First-principles data

Formula  Symmetry  Theory  Result  experiment
TeO3  P63/mmc  HSE  calculated Eg^dir 2.45 eV; calculated SOC-corrected band gap 2.28 eV  TeO3 (VF3-type rhombohedral (phase I, beta-TeO3), R-3c): band gap 3.25 eV (powder)
Ba5V3O12F  P63/m  HSE  calculated Eg^dir 5.70 eV; calculated SOC-corrected band gap 5.68 eV  -
InN  P63mc  HSE  calculated Eg^dir 0.56 eV; calculated SOC-corrected band gap 0.56 eV  InN (wurtzite, P63mc): band gap 0.7 eV (298 K, approximate)
Ba₄Ru₃O₁₀  No. 64  HSE  calculated Eg^dir 1.59 eV  -
famatinite Cu₃SbS₄  No. 121  HSE06+D3  calculated Eg^dir 0.88 eV; calculated SOC-corrected band gap 0.86 eV; volumetric mass density 4.87 g cm⁻³; energy relative to competing phases -25 meV atom⁻¹  band gap 0.74 eV (famatinite, 298 K), density 4.635 g/cm³ (famatinite, 300 K)
Ag₂HgSnTe₂S₂  No. 5  HSE  calculated Eg^dir 0.65 eV; calculated SOC-corrected band gap 0.55 eV  -
BiAsO₃  No. 18  r²SCAN  calculated Eg^dir 2.67 eV  -
InRe₃N₆  No. 182  HSE  calculated Eg^dir 1.08 eV; calculated SOC-corrected band gap 1.06 eV  -
TcB₃O₈  No. 33  r2SCAN+rVV10  calculated Eg^dir 2.79 eV  -
CsGa(SeO₄)₂  No. 148  HSE  calculated Eg^dir 5.52 eV  -
potassium disulfide (K₂S₂)  No. 64  HSE  calculated Eg^dir 3.27 eV  -
MgGeO3  Pnma  HSE  calculated Eg^dir 4.70 eV  MgGeO3 (Pbca): optical gap 5.68 eV (polycrystal, 295 K, diffuse reflectance)
CaSi2S5  Cmce  HSE  calculated Eg^dir 3.99 eV  -
silica (SiO₂)  No. 166  HSE  calculated Eg^dir 7.11 eV  SiO2 (P42/mnm): optical gap 8.75 eV (single crystal, 290 K, optical absorption threshold)
titanium pyroarsenate (TiAs₂O₇)  No. 14  HSE  calculated Eg^dir 4.84 eV  -
V₂SiTe₄  No. 2  HSE  calculated Eg^dir 1.37 eV  -